First-principles data

| crystal | space group | case | theory | result | lab value |
|---|---|---|---|---|---|
| NaAlGe | P4/nmm, No. 129 | - | HSE06+D3 | average volume per atom 19.9 Å³/atom | volume = 21.46 Å³/atom (diffraction) |
| 312 MAX phase Ti3GeC2 | - | - | revTPSS | K0 188 GPa | bulk modulus = 197 GPa (powder, diamond-anvil X-ray diffraction) |
| monoclinic Li2CO3 | - | - | r2SCANh | computed minimum direct band gap 7.05 eV | optical gap = 7.5 eV (roughly, between 7.1 and 7.6 eV by the onset's assumed shape, at 295 K, by reflection electron energy loss spectroscopy) |
| KInS2 | C2/c | - | DFT-r2SCAN | average volume per atom 28.4 Å³/atom | volume = 27.91 Å³/atom (diffraction) |
| rhombohedral B4C | R-3m | on the r2SCAN structure | RPA | enthalpy of formation -0.05 eV/atom | formation enthalpy = -71.1 kJ/mol, or -0.147 eV/atom (298.15 K) |
| Cs2ZnSn3Se8 | P2_12_12_1, No. 19 | - | DFT-PBEsol | a-axis lattice constant 7.792 Å; lattice parameter b 12.556 Å; c-axis lattice parameter 18.368 Å | a = 7.815, b = 12.653, c = 18.375 Å (293 K, diffraction, on the paper's own axes) |
| BaMnO3 | P63mc | - | r2SCAN0 | average volume per atom 13.5 Å³/atom | BaMnO3 (P63/mmc): volume = 13.03 Å³/atom (diffraction) |
| cubic SrTiO3 | - | - | rVV10 | rigidity modulus μ of the isotropic aggregate 110 GPa; polycrystalline Young's modulus E 272 GPa; isotropic Poisson's ratio 0.238; elastic constant C11 319 GPa; elastic constant C12 100 GPa; elastic constant C13 100 GPa | shear modulus = 116.8 GPa, Young's modulus = 285 GPa, Poisson's ratio = 0.226 (perovskite, 298 K, Hill average of single-crystal elastic constants, ultrasonic pulse), C11 = 316 GPa (cubic perovskite), C12 = 100.64 GPa (cubic, single crystal, 298 K) |
| Bi12GeO20 | I23, No. 197 | - | vdW-DF3-opt2 | enthalpy of formation -1.41 eV/atom | - |
| MnGeP2 | I-42d, No. 122 | - | r2SCANh | computed band gap 1.88 eV | - |
| Li2SO4·H2O | P2_1, No. 4 | - | PBE0 | ε∞ 2.12 | - |
| MnWO4 | P2/c, No. 13 | lattice parameters and atomic positions from r2SCAN+U | HISS | computed minimum direct band gap 4.19 eV | - |
| Cs2ZnGe3Te8 | P2_12_12_1, No. 19 | - | revTPSS | computed minimum direct band gap 0.63 eV | band gap = 1.07 eV (orthorhombic) |
| K2CuIn3Se6 | C2/c, No. 15 | geometry from r2SCAN plus rVV10 nonlocal correlation | r2SCAN0 | computed minimum direct band gap 2.75 eV | - |
| K3SmAs2S8 | C2/c, No. 15 | - | HSE06+D3 | a-axis lattice constant 10.205 Å; lattice parameter b 18.292 Å; c-axis lattice parameter 8.636 Å; ∠(a, c) 116.26 deg | - |
| Ba2V2Te2O11 | P2_1/m, No. 11 | - | DFT-r2SCAN | computed band gap 3.53 eV | - |